First-principles data

TiTaNbAl5 [P4/mmm] by PET-OMat-S (machine-learned potential) (remark: without LO-TO splitting) -> highest zone-center phonon 315 cm⁻¹
YAlF₆ [Fm-3m, cubic] by PBEsol (remark: without LO-TO splitting) -> highest zone-center phonon 648 cm⁻¹
Nb₆MoZn [I4/mmm, tetragonal] by PET-OMat-S (machine-learned potential) (remark: without LO-TO splitting) -> highest zone-center phonon 221 cm⁻¹
TiWCrC₃ [P3m1, trigonal], keeping the TiWTaC₃ lattice by r2SCAN (remark: without LO-TO splitting) -> highest zone-center phonon 643 cm⁻¹
SnPb₄Se₂Te₃ [R3m, rhombohedral] by r2SCAN (remark: without LO-TO splitting) -> highest zone-center phonon 139 cm⁻¹
RbCl₂F [P4/mmm, tetragonal] by PBEsol (remark: without LO-TO splitting) -> highest zone-center phonon 441 cm⁻¹
V2S3 [R-3c] by PBEsol (remark: without LO-TO splitting) -> highest zone-center phonon 442 cm⁻¹
Au₂ZnSnTe₄ [I-4, tetragonal], keeping the Au₂ZnGeTe₄ lattice by PET-OMAD-S (machine-learned potential) (remark: without LO-TO splitting) -> highest zone-center phonon 196 cm⁻¹
LaCuS₂ [P3m1, trigonal], applied [0001]–[1-100] shear of +2.25% by r2SCAN (remark: without LO-TO splitting) -> highest zone-center phonon 321 cm⁻¹
Al₂TeS₄ [C2/m, monoclinic], keeping the Ga₂TeS₄ lattice by HSE06+D3 (remark: without LO-TO splitting) -> highest zone-center phonon 552 cm⁻¹
CaNb2O6 [C2/m], -0.5% biaxial strain in the (001) plane by PBEsol (remark: without LO-TO splitting) -> highest zone-center phonon 847 cm⁻¹; vs lab value: unstrained CaNb2O6 (Pbcn): highest zone-centre phonon = 904 cm⁻¹ (powder, FT-Raman at room temperature)
TaCr [Pm-3m, cubic] by PET-OMAD-S (machine-learned potential) (remark: without LO-TO splitting) -> highest zone-center phonon 259 cm⁻¹
Zn3In2Te2 [R-3m] by SevenNet-0 (machine-learned potential) (remark: doubtful: it relaxed to a cell whose proportions differ from the given one's by over 8%; without LO-TO splitting) -> highest zone-center phonon 225 cm⁻¹
MgCu₂Zn₂O₅ [R3m, rhombohedral], keeping the MgCd₂Zn₂O₅ lattice by PBEsol (remark: without LO-TO splitting) -> highest zone-center phonon 469 cm⁻¹
Ta2PtCu3 [R-3m] by PBEsol (remark: without LO-TO splitting) -> highest zone-center phonon 354 cm⁻¹
HfZrO₄ [I-4m2, tetragonal], at p = 2.5 GPa by r2SCAN (remark: without LO-TO splitting) -> highest zone-center phonon 658 cm⁻¹
Lu₂HfO₅ [C2/c, monoclinic] by HSE06 (remark: without LO-TO splitting) -> highest zone-center phonon 722 cm⁻¹
CdZnSSe [Cm, monoclinic] by PBEsol (remark: without LO-TO splitting) -> highest zone-center phonon 287 cm⁻¹
TaSi [I4₁md, tetragonal] by PBEsol (remark: without LO-TO splitting) -> highest zone-center phonon 394 cm⁻¹
Ga₂BN₂P [Imm2, orthorhombic], ε_[001] = -1%, uniaxial by PBEsol (remark: without LO-TO splitting) -> highest zone-center phonon 822 cm⁻¹
B₃AlSb₃As [Amm2, orthorhombic], at p = 1.5 GPa by r2SCAN (remark: without LO-TO splitting) -> highest zone-center phonon 608 cm⁻¹
NbTiMoS₆ [P3m1, trigonal] by GFN1-xTB (tight binding) (remark: doubtful: it relaxed to a cell whose proportions differ from the given one's by over 8%; without LO-TO splitting) -> highest zone-center phonon 395 cm⁻¹
HfAuCu₄ [F-43m, cubic], at p = 8 GPa by WC (remark: without LO-TO splitting) -> highest zone-center phonon 393 cm⁻¹
W₂Se₃Te [P3m1, trigonal] by r2SCAN+rVV10 (remark: without LO-TO splitting) -> highest zone-center phonon 303 cm⁻¹